Calculated properties

Crystal & Symmetry & System & experiment & Method & Remark & Result \\
\hline
ThGeO4 & I41/a & - & - & the study of doping limits (r²SCAN, against HSE06's band edges) & - & n-type pinning energy below the CBM 1.36 eV; E$_F$ − E$_V$ at the p-type doping limit 1.43 eV \\
TlTaBr3Cl3 & R3m & - & - & HSE06 & - & calculated E$_g$ (direct) 2.83 eV \\
GaTi3N2 & P63/mmc & - & - & r²SCAN, harmonic & - & r2SCAN wavenumber of the lowest Γ-point optical phonon (negative when imaginary) 83 cm-1; ω$_{max}$(Γ) (r2SCAN, no LO-TO splitting) 567 cm-1; lowest r2SCAN phonon frequency at zone-boundary points q = G/2 (negative if imaginary) 45 cm-1; r2SCAN most negative phonon frequency (0 if no imaginary modes) 0 cm-1; highest phonon frequency calculated with r2SCAN 596 cm-1; r2SCAN phonon frequency averaged over all modes 339 cm-1 \\
Pd$_{13}$B$_2$ ($\bar{2}$12) surface & No. 2 & - & - & r²SCAN & - & electron work function 5.05 eV \\
SrCaNi2Zn2 & Pmc21 & - & - & r²SCAN & - & formation enthalpy -0.14 eV atom⁻¹ \\
Ir$_2$Sc$_2$O$_7$ (111) surface & No. 227 & - & - & r²SCAN & - & surface energy γ 1.40 J m-2 \\
Nb$_2$LiO$_4$ & No. 58 & - & - & r²SCAN & the magnetic order is undecided & total magnetic moment per atom 0.03 μB/atom \\
SnV$_6$As & No. 200 & - & - & r²SCAN & - & theoretical density 7.39 g/cm3; E$_{hull}$ (compound itself excluded from the hull) 38 meV atom⁻¹; atomisation energy per atom 4.57 eV atom⁻¹; N(E$_F$) 0.79 per eV per atom \\
Rh$_6$HfY$_5$ & No. 71 & - & - & r²SCAN & - & rigidity modulus 33 GPa; tensile modulus 92 GPa \\
rock salt PaC & - & - & - & r²SCAN & - & rigidity modulus 85 GPa; tensile modulus 220 GPa \\
WYO$_4$Br (010) surface & No. 2 & - & - & HSE06, as a correction to r²SCAN & about 0.5 eV less on a face of like energy & EA (HSE06) 3.30 eV; HSE06 ionisation potential (IP) for the lowest-energy facet 7.16 eV \\
V$_5$Ge & No. 165 & - & - & r²SCAN & - & theoretical density 6.82 g/cm3; E$_{hull}$ (compound itself excluded from the hull) -13 meV atom⁻¹; atomisation energy per atom 4.82 eV atom⁻¹; N(E$_F$) 1.30 per eV per atom \\
Ta$_2$TeS$_3$ & No. 44 & - & - & r²SCAN & - & total magnetic moment per atom 0.00 μB/atom \\
Ga$_2$MgSiN$_4$ & No. 31 & - & - & r²SCAN & - & formation enthalpy -1.00 eV atom⁻¹ \\
rock salt NaF & No. 225 & - & volume = 12.49 Å³/atom (341 K, diffraction) & r²SCAN+rVV10 & - & V/N 11.9 Å3/atom \\
ScGe$_2$ & No. 63 & - & band gap = 0 eV (a metal, no gap) & r²SCAN+rVV10 & - & calculated energy gap 0.00 eV \\
TiNi$_2$Si & No. 194 & - & - & r²SCAN & - & particle elongation (Gibbs–Wulff construction) 1; Wulff shape flatness 1.09; percentage of total facet area from the dominant form in the equilibrium morphology 33 %; average surface energy γ$_{avg}$ of the Wulff particle 2.452 J m-2; formation energy ΔE$_f$ for a 5 nm crystallite -0.467 eV atom⁻¹; sphericity Ψ of the equilibrium particle shape 0.96 \\
Ca$_5$Si$_3$ (112) surface & No. 140 & - & - & r²SCAN & - & surface energy γ 0.79 J m-2 \\
Ce2Ni5B4 & C2/m & - & - & r²SCAN & - & bulk modulus B$_0$ 144 GPa \\
AlFeSc & No. 63 & - & - & r²SCAN & - & total magnetic moment per atom 0.53 μB/atom \\
Sc3HgN & Pm-3m & - & - & r²SCAN & - & total magnetic moment per atom 0.00 μB/atom \\
VSCl & No. 59 & - & - & r²SCAN+D4 & - & formation enthalpy -1.39 eV atom⁻¹ \\
Bi$_2$Pb$_2$La & No. 63 & - & - & r²SCAN+rVV10 & - & bulk modulus B$_0$ 50 GPa \\
BaPd5 & P6/mmm & (11-21) surface & - & r²SCAN & - & surface energy γ 1.24 J m-2 \\